Simulation summary

ThInTe (P4/nmm, tetragonal), on the lattice of ThBiTe
functional: PET-OMat-S (machine-learned potential)
bulk modulus B_0: 51 GPa

La3AgGeS7 (P6_3, hexagonal), -2% biaxial strain in the (0001) plane
functional: r²SCAN
remark: doubtful
conduction-band effective mass: 0.91 m₀

ZrMoS4 (P-6m2, hexagonal), +0.8% uniaxial strain along [0001]
functional: rSCAN
remark: doubtful
DOS within ~0.2 eV of E_F: 0.137 states/eV per atom

Sc4AlGaN6 (C2/m, monoclinic)
functional: r²SCAN
atomic volume: 10.5 A^3/atom

klockmannite CuSe (P6_3/mmc, hexagonal)
functional: revTPSS
formation energy from the elements: 0.00 eV atom⁻¹
experiment: formation enthalpy = -39.6 kJ/mol (at 298 K, by calorimetry)

GeBiSbTe4, sheet, +3% uniaxial strain along a shortest lattice vector, other dimensions held
functional: r²SCAN
remark: doubtful
ionization energy: 5.31 eV

MnPtS4 (P2/m, monoclinic)
functional: LDA
net spin moment: 0.40 μ_B/atom

MgCdZn2S4 (Amm2, orthorhombic)
functional: PET-OMat-S (machine-learned potential)
formation energy from the elements: -0.91 eV atom⁻¹

AlBNSb (R3m)
functional: r²SCAN
atomic volume: 14.5 A^3/atom

AgZn (R-3m, rhombohedral)
functional: MACE-MPA-0 (machine-learned potential)
Voigt–Reuss–Hill shear modulus: 24.33 GPa
VRH Young's modulus: 66.09 GPa
ΔE relative to the CsCl-type structure: 8.50 meV atom⁻¹
ν_VRH: 0.358
polycrystalline longitudinal elastic wave velocity v_l: 3.545 km/s
aggregate shear-wave velocity V_S: 1.667 km/s

LaScCu2O4 (C2/m, monoclinic)
functional: PBE
average of the 6 shortest interatomic distances from the Sc site: 2.185 angstrom

WMoSe2Te2 (P-6m2), -1.5% biaxial strain in the (0001) plane
functional: PBEsol+D3(BJ)
calculated E_g: 0.48 eV

cubic PbTiO3, started as Pmmm
functional: r²SCAN
E − E(I4/m): 24.57 meV atom⁻¹

Sn2Si5Ge (P3m1, trigonal), +1% uniaxial strain along [11-20], other dimensions held
functional: GFN1-xTB (tight binding)
ΔE vs. the undeformed cell: 0.723 meV atom⁻¹
σ (uniaxial, tension positive): 0.972 GPa

B1 GaP
functional: PBE
atomic volume: 17.5 A^3/atom
experiment: GaP (F-43m): volume = 20.24 Å³/atom (diffraction)

Pb2HfTiO6 (P4mm, tetragonal)
functional: PBEsol
ε_s: 152.2

Sr2ZrTiO6 (P4/mcc, tetragonal), +1% biaxial strain in the (001) plane
functional: PBEsol
ΔE vs. the undeformed cell: 2.199 meV atom⁻¹
mean biaxial stress (tension positive): 2.983 GPa

ScAsO4 (I-4, tetragonal), on the lattice of ScPO4
functional: PBEsol
mean nearest-neighbour distance: 1.740 angstrom

SrPd2As2 (I4/mmm)
functional: PBE
product of resistivity and electron mean free path along the c direction: 10.28 10⁻¹⁶ Ω m²

CdZnSeTe (P3m1), +2.4% uniaxial strain along [11-20]
functional: r²SCAN
ΔE vs. the undeformed cell: 1.927 meV atom⁻¹
σ (uniaxial, tension positive): 1.063 GPa

SnWO5 (Pm, monoclinic), +1.5% biaxial strain in the (001) plane
functional: PBEsol
remark: doubtful: the gap is so narrow that the bands may be inverted
conduction-band effective mass: 0.46 m₀

Y4AsO4Cl (P2/m, monoclinic), +0.5% uniaxial strain along [010]
functional: LDA
atomic volume: 16.3 A^3/atom

Sc2MgTl (Fm-3m, cubic)
functional: PBEsol
mass density: 6.038 g cm⁻³
mean nearest-neighbour distance: 3.053 angstrom
a-axis lattice constant: 7.051 angstrom
average of the 8 shortest interatomic distances from the Sc site: 3.053 angstrom

TiSnO4 (P63mc)
functional: SCAN
remark: doubtful: it includes the strain energy of another functional's geometry
formation energy from the elements: -2.31 eV atom⁻¹

Pb2CdBr6 (P3m1)
functional: rev-vdW-DF2
stiffness matrix element C33: 19.50 GPa
stiffness matrix element C44: 6.31 GPa
reciprocal of the direction-averaged inverse hole effective mass: 1.048 m₀

YSc4N5 (C2/m, monoclinic), +2% biaxial strain in the (001) plane
functional: PET-OMat-S (machine-learned potential)
ΔE vs. the undeformed cell: 11.49 meV atom⁻¹
mean biaxial stress (tension positive): 7.284 GPa

Ru5Si3 (Pbam), +2.4% uniaxial strain along [001]
functional: LDA
longest Si bond length in the first coordination shell: 3.043 angstrom
strain averaged over the two transverse directions: -0.815 %

Rb2Al2SO3 (R-3m, rhombohedral)
functional: SevenNet-0 (machine-learned potential)
formation energy from the elements: -2.24 eV atom⁻¹

InGa (C2/m, monoclinic)
functional: PBE
DOS within ~0.2 eV of E_F: 0.422 states/eV per atom
mean Fermi velocity ⟨v_F⟩: 13.53 10⁵ m/s

HfPdSe4 (P2/m, monoclinic)
functional: LDA
remark: doubtful: it includes the strain energy of another functional's geometry
formation energy from the elements: -0.72 eV atom⁻¹

Al4SnO8 (C2/m, monoclinic), +1.5% biaxial strain in the (001) plane, other dimensions held
functional: PBEsol
mean nearest-neighbour distance: 1.841 angstrom
distance from aluminum to the closest atom in its first coordination shell: 1.781 angstrom
longest Al bond length in the first coordination shell: 2.053 angstrom

AgPdCuBi (P3m1, trigonal)
functional: r²SCAN
remark: doubtful: it includes the strain energy of another functional's geometry
formation energy from the elements: 0.24 eV atom⁻¹